Simulation summary

| Formula | Symmetry | Method | Result | lab value |
|---|---|---|---|---|
| Ce2Co2SnGeH2 | P4mm | AM05 | calculated band gap 0.0 eV | - |
| C16H11ClO | P1 | r2SCAN+D3(BJ) | unit cell dimension a 3.823 Å; b 6.426 Å; unit-cell edge length c 12.09 Å; D_calc 1.472 g/cm³; average nearest-neighbour interatomic distance 1.168 Å | a = 3.865, b = 6.523, c = 12.17 Å (single crystal, 100 K, single-crystal X-ray diffraction, on the paper's own axes) |